rhombohedral ordered In0.5Al0.5As0.75Sb0.25 (#160) by PET-MAD-S 1.6 (machine-learned potential) → softest optical mode frequency at q = 0 (negative if unstable) 34.45 cm^-1
tetragonal CuAsO4 (#82) by WC → V/N 12.9 Å^3/atom
trigonal In2AlN2P (#156) by AM05 → calculated band gap 0.00 eV
rhombohedral Cd2Ga2O5 (#160) by r²SCAN+D3(BJ) → conduction-band effective mass 0.16 m_0
trigonal HfSn2S6 (#164) by r²SCAN+D3(BJ) → density ρ 4.925 g cm⁻³, average nearest-neighbour interatomic distance 2.559 Å, unit-cell edge length a 3.649 Å, unit-cell edge length c 17.79 Å, avg. NN distance at the S site (3 neighbors) 2.559 Å
monoclinic ordered GeS0.5Te0.5Se (#8) by DFT-LDA (remark: without LO-TO splitting) → highest optical phonon frequency at Γ 385 cm^-1
rhombohedral ordered Ga2P0.5Sb0.5Bi (#160) by r²SCAN+SOC → electronic density of states near the Fermi level (within about 0.2 eV) 0.057 states/eV per atom
tetragonal Rb2Cd2F4BrCl (#107) by DFT-LDA → V/N 21.9 Å^3/atom
rhombohedral Ba2MgCu (#160) by DFT-LDA → electronic density of states near the Fermi level (within about 0.2 eV) 0.865 states/eV per atom, average Fermi velocity 3.650 10⁵ m/s
NaAg2ScCl6 (R-3), -1% uniaxial strain along [1-100] by r2SCAN meta-GGA → V/N 23.9 Å^3/atom
orthorhombic AlBNP (#26) by r2SCAN meta-GGA → V/N 11.6 Å^3/atom
trigonal Mg2H2O3 (#164), -1% strain applied along the [11-20] axis by HSE06+D3 → calculated lowest direct band-gap energy E_dir 5.847 eV, strain energy E_s 0.663 meV atom⁻¹, uniaxial stress (tension positive) -2.094 GPa
tetragonal Ca4ZnO5 (#79), shear strain of +3.6% between the [001] and [110] directions by DFT (PBEsol) (remark: without LO-TO splitting) → highest optical phonon frequency at Γ 440 cm^-1
tetragonal CsLiOsO4 (#82) by r2SCAN meta-GGA → V/N 21.3 Å^3/atom
Ti6HfAl (P-6m2) by optB88-vdW → V/N 17.7 Å^3/atom
HfAg5 (P-62m) by DFT (PBEsol) → elastic stiffness coefficient c33 208.6 GPa, elastic stiffness coefficient c44 28.95 GPa, direction-averaged ω_p 4.797 eV, bare in-plane plasma frequency ω_p,ab 4.764 eV, intraband plasma frequency ω_p (E ∥ c) 4.861 eV, ρ_0λ averaged over transport directions 11.31 10⁻¹⁶ Ω m²
tetragonal V3Au2 (#139), at the lattice parameters of Ta3Au2 by r2SCAN meta-GGA (remark: doubtful) → electronic density of states near the Fermi level (within about 0.2 eV) 0.740 states/eV per atom, spin polarisation of the electronic states near the Fermi level 31.92 %, maximum site-projected spin moment 1.989 μB
orthorhombic ReMoS4 (#38) by r²SCAN+D3(BJ) (remark: without LO-TO splitting) → highest optical phonon frequency at Γ 419 cm^-1
Cs2AsF5 (I4mm) by HSE06 hybrid DFT → V/N 23.7 Å^3/atom
tetragonal Y2PdAg (#123), +1% equibiaxial strain in (110) by r2SCAN meta-GGA → ε_zz (z normal to the (110) plane) -0.985 %
ZrN (P-62m) by DFT-LDA → V/N 12.6 Å^3/atom; vs measured: ZrN (Fm-3m): volume = 11.99 Å³/atom (diffraction)
monoclinic CsVSe2 (#15) by r2SCAN meta-GGA → magnetic moment 0.50 μB/atom
tetragonal CdIr2Ge2 (#139) by MACE-MPA-0 (machine-learned potential) → V/N 17.8 Å^3/atom
monoclinic NaY2AgSe4 (#10), -3% axial strain along [010] at fixed cross-section by r²SCAN+rVV10 → calculated band gap 1.72 eV